Compound; Space group; Case; Functional; Remark; Highest optical phonon frequency at Γ [cm-1]; expt.
CaCdBr4; C2/m; -; PBE+D3(BJ); without LO-TO splitting; 220; -
TiHf2VO8; #47; -; PET-OMat-S (machine-learned potential); without LO-TO splitting; 782; -
SnZn3S4; #123; -; PET-OMat-S (machine-learned potential); without LO-TO splitting; 282; -
SnI2; -; two-dimensional structure; PBEsol; without LO-TO splitting; 149; -
rock salt TiN; #225; -2% uniaxial strain parallel to [001]; LDA; without LO-TO splitting; 618; -
CoPtNi6; #123; -; MACE-MPA-0 (machine-learned potential); without LO-TO splitting; 254; -
CaSO4; F-43m; +1% uniaxial strain along [111]; r2SCAN; without LO-TO splitting; 1125; unstrained CaSO4 (Cmcm): highest zone-centre phonon 1160 cm⁻¹ (Raman)
Hf3Si3N8; #6; -; PET-OMat-S (machine-learned potential); without LO-TO splitting; 948; -
Ta4Ti3C7; Cm; -; SevenNet-0 (machine-learned potential); without LO-TO splitting; 601; -
KYHf2O6; #38; -; MACE-MPA-0 (machine-learned potential); without LO-TO splitting; 776; -
ScInN2; #166; under biaxial strain of +3% in the (10-10) plane, other dimensions fixed; PBEsol; without LO-TO splitting; 536; -
ScAlO3; #221; -; rigid-ion Morse (force field); without LO-TO splitting; 835; -
MgZnNF; P-6m2; -3% biaxial strain in the (0001) plane; PBE; without LO-TO splitting; 479; -
Ti2N; R-3m; -; PBE; without LO-TO splitting; 606; -
HfSiO4; I41/amd; -; PET-OMat-S (machine-learned potential); without LO-TO splitting; 991; highest zone-centre phonon 1022 cm⁻¹ (powder, Raman spectroscopy)
wurtzite GaAs; P63mc; +2.4% biaxial strain in the (0001) plane, other dimensions held; PET-OMat-S+D3(BJ) (machine-learned potential); without LO-TO splitting; 249; GaAs (P63mc): highest zone-centre phonon 267 cm⁻¹ (nanostructure, Raman scattering at room temperature)
NbN; Fm-3m; -; PBE; without LO-TO splitting; 362; -
beta-KBiS2; -; -; r2SCAN; without LO-TO splitting; 254; -
BP; #187; -1% biaxial strain parallel to (0001); rev-vdW-DF2; without LO-TO splitting; 1001; unstrained BP (zinc blende, F-43m): highest zone-centre phonon 794 cm⁻¹ (300 K, Raman scattering)
tetradymite-type Sb2SeTe2; -; -1.5% uniaxial strain parallel to [11-20]; PET-MAD-S 1.6+D3(BJ) (machine-learned potential); without LO-TO splitting; 187; unstrained Sb2SeTe2 (rhombohedral tetradymite-type, R-3m): highest zone-centre phonon 168 cm⁻¹ (300 K, polarised micro-Raman)
Ba3Sn2Te7; #139; -; PET-MAD-S 1.6 (machine-learned potential); without LO-TO splitting; 196; -
La2PdPtSi4; Amm2; -; MACE-MPA-0 (machine-learned potential); without LO-TO splitting; 343; -
TiSiO4; P-421m; -; PBE; without LO-TO splitting; 834; -
WPtSi; Cmcm; -; MACE-MPA-0 (machine-learned potential); "doubtful: it relaxed to a cell whose proportions differ from the given one's by over 8%; without LO-TO splitting"; 253; -
Sn2SSe; #31; -; rVV10; without LO-TO splitting; 240; -
Cd6S3Se2Te; #156; -; SevenNet-l3i5 (machine-learned potential); without LO-TO splitting; 261; -
ScPO4; #82; -; PBEsol; without LO-TO splitting; 1075; -
HfTiZr2O8; #121; -; PBE; without LO-TO splitting; 724; -
PbBi2TiO6; #146; -; MACE-MPA-0+D3(BJ) (machine-learned potential); without LO-TO splitting; 574; -
Janus SnSSe; #156; +1.2% uniaxial strain parallel to [11-20]; PBE+D3(BJ); without LO-TO splitting; 303; -
hexagonal BN; -; -0.8% uniaxial strain parallel to [1-100]; GFN1-xTB (tight binding); without LO-TO splitting; 1278; unstrained BN (hexagonal, AA' stacking, P63/mmc): highest zone-centre phonon 1367 cm⁻¹ (infrared spectroscopy)
HgTe; #181; -; Stillinger-Weber (force field); without LO-TO splitting; 156; HgTe (zinc blende, F-43m): highest zone-centre phonon 116 cm⁻¹ (film, 1.5 K, resonant Raman scattering)